crystal  symmetry  system  theory  result  experiment
NbTiSi4  C2/m  -  r2SCAN  atomic volume 15 Å³ per atom  -
PbO2  -  sheet  optB88-vdW  electron affinity (EA) 7.5 eV  -
BiI3  P-3  under biaxial strain of +3.6% in the (0001) plane  PET-OMAD-S+D3(BJ) (machine-learned potential)  energy relative to the unstrained structure 7.758 meV/atom; mean in-plane stress σ∥ (positive = tensile) 0.766 GPa  -
Hf2CoNiSi2  R3m  +0.5% axial strain in the [0001] direction  LDA  net spin moment 0.0 Bohr magnetons per atom  -
T1-phase NaNbO3  -  -  PBE  crystallographic density Dx 4.476 g/cm3; mean NN distance 2.097 Å; a 7.814 Å; cell length b 7.890 Å; c-axis lattice parameter 7.891 Å; minimum pair distance r_min around Nb sites 1.995 Å  NaNbO3 (lueshite, Pbcm): density 4.44 g/cm³
PbLa2TiO6  R-3  -  r²SCAN+rVV10  calculated bandgap energy 2.5 eV  -
AgLiTa2S6  Cmmm  external pressure of 4.5 GPa  PBEsol  DOS within ~0.2 eV of EF 0.193 states/eV per atom  -
Pb2InPO6  Pmm2  -  rev-vdW-DF2  formation enthalpy -1.7 eV per atom  -
La5AlO9  P3m1  -  PBEsol  atomic volume 15 Å³ per atom  -
Li  Im-3m  -  PBE  DOS within ~0.2 eV of EF 0.479 states/eV per atom; Fermi-surface average of vF 8.401 10⁵ m/s; direction-averaged Drude plasma frequency 6.717 eV; product of resistivity and electron mean free path, averaged over directions 9.437 10⁻¹⁶ Ω m²  plasma energy 6.4 eV (by fitting optical data)
B1 ScN  -  -  WC  DOS within ~0.2 eV of EF 0.025 states/eV per atom  -
Co3PtSi4  R3  +1% axial strain in the [0001] direction  PBE  DOS within ~0.2 eV of EF 0.441 states/eV per atom; energy relative to the unstrained structure 0.850 meV/atom; applied uniaxial stress (σ > 0 for tension) 2.370 GPa  -